formula; space group; functional; volume [Å³ per atom]; lab value
Sr3RhZn2; Pnma; r²SCAN; 30; -
BaCa2LaNi; P4/mmm; r²SCAN; 37; -
rhombohedral CaCe3Rb3Se8; R-3m; r2SCAN+rVV10; 33; -
orthorhombic As5Ba4Pd5; Cmcm; r²SCAN; 24; -
SrMg2VF8; Cmmm; r2SCAN+U; 13; -
monoclinic AgBa3O; C2/m; r2SCAN+rVV10; 38; -
monoclinic AlCsP2S5Se2; C2; r2SCAN+rVV10; 26; -
orthorhombic Gd3O7Re; Cmcm; r²SCAN; 13; volume 13.27 Å³/atom (diffraction)